rhombohedral ordered MgTe₀.₂₅Se₀.₇₅ (R3m)
functional: DFT-HSE06
calculated minimum direct band gap: 2.371 eV

rhombohedral manganese titanate (R3c), (0001) in-plane biaxial strain of -1.5%
functional: rigid-ion Morse (force field)
atomic volume: 11 Å^3/atom
expt.: unstrained MnTiO3 (R-3): volume = 10.89 Å³/atom (diffraction)